First-principles data

In experiments on GaP (F-43m), the band gap is 2.26 eV (approximate). HSE06 gives GaP a calculated bandgap energy of 2.25 eV.

r²SCAN predicts that HgIn4Sb4Te [R3m] has a calculated bandgap energy of 0.00 eV.

Experiment gives ZnGa2GeN4 (alloy, P63mc) a band gap of 3.02 eV. HSE06 gives ZnGa2GeN4 [I-42m] a calculated bandgap energy of 3.00 eV.

r²SCAN predicts that Er2PdAl3 [R-3m] (remark: 4f levels left out) has a calculated bandgap energy of 0.00 eV.